DFT results

compound & space group & method & mean atomic volume [A^3/atom] & measured \\
\hline
Li2In3Ge3 & P6_3cm & DFT (PBEsol) & 22 & - \\
Ba3Tm4O9 & R32 & hybrid DFT (HSE06) & 16 & Ba3Tm4O9 (R3): volume 16.51 Å³/atom (diffraction) \\
Pt5SeS4 & P4_2/m & DFT (r2SCAN) & 19 & - \\
SrCu2SnGeTe4 & Cm & r2SCAN+rVV10 & 29 & - \\
Hf6Te3S & P4mm & DFT (PBEsol) & 22 & - \\
Bi2O3 & Cmce & hybrid DFT (HSE06) & 18 & Bi2O3 (P-421c): volume 16.91 Å³/atom (diffraction) \\
monoclinic NaSbS2 & C2/c & r2SCAN+rVV10 & 24 & NaSbS2 (P-1): volume 23.95 Å³/atom (diffraction) \\
Li4Al3Ge3Nb5O25 & P1 & DFT (r2SCAN) & 11 & - \\